Task: estimate the HSE06 result for Cu₂NiSn in #216.
Answer: net magnetic moment μ 0.00 μ_B/atom

Task: estimate the r²SCAN result for W₂B₃ in #63.
Answer: bulk modulus B_0 348 GPa

Measurements on Ba0.5Ca0.5CO3 (P321) find a bulk modulus of 60 GPa (alstonite, earlier experiment).
Q: What does r²SCAN give for ordered Ba₀.₅Ca₀.₅CO₃ in #150?
A: The bulk modulus B_0 is 66 GPa.

Task: estimate the LDA result for YZr₃N₄ in #221.
Answer: net magnetic moment μ 0.00 μ_B/atom

Task: estimate the r²SCAN result for Nb3PdPt6Au2 in Cm.
Answer: enthalpy of formation -0.57 eV/atom

Task: estimate the r²SCAN with independent particles and HSE06's gap, where absorption reaches 1 per μm result for ordered In₁.₅Al₀.₅O₃ in #148 (gap: HSE06, wavelength: 589, thickness: 500) (remark: by direct transitions alone, 0.54 eV above the indirect gap).
Answer: threshold energy hν for an absorption coefficient of 1 per micron 3.87 eV

Task: estimate the r²SCAN result for ordered K₀.₅Na₀.₅SrTiTaN₄ in #129.
Answer: cell volume per atom 15.3 Å³/atom

Task: estimate the r²SCAN result for the (100) face of MnFeAl₃Si in #38 (remark: may be polar).
Answer: E_surf 1.62 J m-2

Task: estimate the r²SCAN result for ordered Ge₀.₅Si₀.₅B₃ in #74.
Answer: enthalpy of formation -0.03 eV/atom

Q: What does r²SCAN+rVV10 give for K19BaO(CN2)8F3 in Cm?
A: The modulus of rigidity is 15 GPa and the Young's modulus is 39 GPa.

Task: estimate the r²SCAN+U result for MnHfO3 in R3c.
Answer: net magnetic moment μ 0.00 μ_B/atom

Q: What does r²SCAN give for NaAgAu₂Ti₂O₆ in #5?
A: The bulk modulus B_0 is 132 GPa.